DFT results

DD-r2SCANH gives the point defect Pb_{In} (site 2 of 7) in ordered In₀.₈₇₅Ga₀.₁₂₅Se₀.₇₅S₀.₂₅ (P3m1, #156) (1 in 21) (remark: doubtful) a calculated largest energy gap near the Fermi level of 0.750 eV and a calculated energy gap between occupied and unoccupied states of 0.750 eV. PBEsol gives a neutral Fe vacancy in Fe4Pt4Ni5 (P-1) (26-atom cell) (remark: doubtful: it relaxed to a cell whose proportions differ from the given one's by over 8%) a density of states N(E) averaged over approximately E_F ± 0.4 eV of 0.929 states/eV per atom, an electron spin polarization in an energy window around E_F of -42.87 %, a total spin moment m_s of the cell of 29.86 μB and a largest on-site spin moment of 2.979 μB. r2SCAN predicts that the (100) surface of BaNi3P2 (C2/m) (13.2 Å film) has a work function Φ of 3.22 eV. PBEsol gives the (010) surface of La2PtGa (P21/m) (6.5 Å film) a surface energy of 1.02 J/m2. PBEsol gives Sr₂Bi₂O₂Te₃ (C2/m, #12) a cell volume per atom of 27.4 Å3/atom. Experiment gives WO3 (P21/c) a volume of 13.24 Å³/atom (diffraction). N12 gives tungstia (Cc, #9) (remark: doubtful) a cell volume per atom of 13.8 Å3/atom. HSE06 predicts that the aluminum iron silicide AlFe₁₉Si₁₂ (Amm2, #38) has a density of states N(E) averaged over approximately E_F ± 0.4 eV of 0.242 states/eV per atom, an electron spin polarization in an energy window around E_F of -25.30 % and a largest on-site spin moment of 2.666 μB. r2SCAN predicts that the point defect Mg_{Zn} (site 2 of 3) in ordered Cd₀.₂₅Zn₀.₇₅S₀.₅Se₀.₅ (Pm, #6) (1 in 12) has a lattice parameter a of 6.549 Å, a unit-cell parameter b of 3.990 Å, a c of 6.961 Å, an average distance from the dopant site to its 4 nearest neighbors of 2.522 Å and a change in average atomic volume of 0.925 %. PBEsol+SOC gives FrKCl2 (R-3m) an enthalpy of formation of -1.95 eV/atom. LDA gives the point defect Cu_{Zn} in nickel zinc carbide Ni₃ZnC (Pm-3m, #221) (1 in 8) (remark: doubtful: it includes the strain energy of another functional's geometry) a substitution energy E_sub of 0.85 eV. AM05 gives the neutral point defect V_{Te} (site 2 of 3) in a sheet of ordered Sb₂Se₀.₅Te₂.₅ (20-atom cell) (remark: doubtful) an ionization potential of 4.54 eV. HSE06 gives the point defect Ga_{In} in double perovskite Ca₂OsInO₆ (1 in 4) (remark: not the ground state) a substitution energy E_sub of -0.50 eV. HSE06 gives the (11-20) surface plane of barium yttrium platinum phosphide BaYPt₂P₂ (P-3m1, #164) (6.2 Å film) a density of states N(E) averaged over approximately E_F ± 0.2 eV of 0.512 states/eV per atom. HSE06 gives the (11-20) surface of Zr4C2TeSe (P-6m2) (8.7 Å film) a density of states N(E) averaged over approximately E_F ± 0.2 eV of 0.469 states/eV per atom. PBEsol gives HfCoAl2 (Cmcm) a calculated band gap of 0.00 eV. HSE06 predicts that the (110) surface plane of La-Sc-Rh compound LaSc₅Rh₄ (P4/mmm, #123) (9.1 Å film) has a calculated band gap of 0.00 eV.